DFT results

We ran HSE06 on SnPb$_{2}$GeTe$_{4}$ (space group #74) (remark: without spin-orbit coupling) and found that its calculated E$_{gap}$ is 0.36 eV. When the (0001) surface of InCr$_{4}$GeC$_{2}$ (space group #194) is calculated with r2SCAN, the E$_{vac}$ − E$_{F}$ is 4.47 eV. When PtZn$_{3}$O$_{5}$ (space group #12) is calculated with r2SCAN, the density is 8.00 g/cm3, the energy above the convex hull of competing phases is 88 meV/atom and the cohesive energy is 3.93 eV per atom. When Zr2Mn3Be14 (space group R-3m) is calculated with r2SCAN, the density is 3.92 g/cm3, the energy above the convex hull of competing phases is 137 meV/atom, the cohesive energy is 4.02 eV per atom and the N(E$_{F}$) is 0.36 per eV per atom. We ran r2SCAN on rock-salt ThN (space group Fm-3m) and found that its bulk modulus B is 186 GPa. In experiments on ThN (Fm-3m), the bulk modulus is 175 GPa (298 K). We ran r²SCAN+rVV10 on Bi$_{2}$Be$_{3}$P$_{4}$ (space group #12) and found that its density is 5.24 g/cm3, its energy above the convex hull of competing phases is 97 meV/atom and its cohesive energy is 3.63 eV per atom. When Al$_{4}$Ni$_{3}$Fe (space group #229) is calculated with r2SCAN, the bulk modulus B is 166 GPa. We ran r²SCAN+rVV10 on AlCO$_{4}$ (space group #2) and found that its E$_{form}$ is -2.04 eV per atom. We ran r²SCAN+U on MoHf$_{2}$O$_{6}$ (space group #2) and found that its bulk modulus B is 239 GPa. When Ga$_{2}$SiTe (space group #122) is calculated with HSE06, the calculated E$_{gap}$ is 1.42 eV. We ran r2SCAN on the (31$\bar{3}$) surface of Zn$_{3}$MgO$_{4}$ (space group #8) and found that its specific surface energy is 1.26 J m-2. When GaPO$_{4}$ (space group #63) is calculated with r2SCAN, the modulus of rigidity is 65 GPa and the Young's modulus E is 152 GPa. We ran r2SCAN on Sr4C3 (space group P4/mmm) (remark: the magnetic order is undecided) and found that its magnetic moment per atom is 0.20 Bohr magnetons per atom. We ran r²SCAN+U on TiPdO$_{2}$ (space group #25) (remark: the magnetic order is undecided) and found that its maximum magnetic moment on an individual atom is 0.19 μ_B, its μ$_{0M}$ is 0.03 T, its spin polarization ratio at the Fermi energy (absolute value) is 22 % and its min(E$_{non}$-FM) − E$_{FM}$ is 1 meV per magnetic atom. We ran HSE06 on RbThTiS4 (space group P4/nmm) and found that its maximum magnetic moment on an individual atom is 0.75 μ_B, its μ$_{0M}$ is 0.00 T and its min(E$_{non}$-FM) − E$_{FM}$ is -18 meV per magnetic atom. When TaIr$_{3}$O$_{8}$ (space group #71) is calculated with r2SCAN, the modulus of rigidity is 91.7 GPa and the Young's modulus E is 248 GPa. When NbNaO$_{3}$ (space group #227) (compare: structure) is calculated with PBEsol, the V$_{0}$ (PBEsol) is 14.04 Å³/atom and the formation energy calculated with the PBEsol functional is -2.451 eV per atom. Experiment gives NbNaO3 (Pbcm) a volume of 11.89 Å³/atom (diffraction) and a formation enthalpy of -2.7277 eV/atom (298 K). We ran r2SCAN on AlMnBa$_{2}$N$_{3}$ (space group #2) and found that its atomic volume is 17.4 Å³/atom. We ran HSE06 on Tc$_{2}$SrK$_{2}$O$_{5}$F$_{2}$ (space group #139) and found that its magnetic moment per atom is 0.00 Bohr magnetons per atom. We ran r2SCAN on Ru$_{2}$ZrO$_{5}$ (space group #12) and found that its E$_{form}$ is -1.73 eV per atom. We ran r2SCAN on GeRuSiO$_{6}$ (space group #14) and found that its magnetic moment per atom is 0.00 Bohr magnetons per atom. When Mn2Fe3Co7Ga2 (space group R-3m) is calculated with r2SCAN, the magnetic moment per atom is 1.69 Bohr magnetons per atom. We ran r²SCAN+rVV10 on the (11$\bar{2}$0) surface of TlH$_{3}$Br$_{4}$ (space group #167) and found that its specific surface energy is 0.20 J m-2. When Sc2TiAl (space group Cmcm) is calculated with r2SCAN, the E$_{form}$ is -0.25 eV per atom.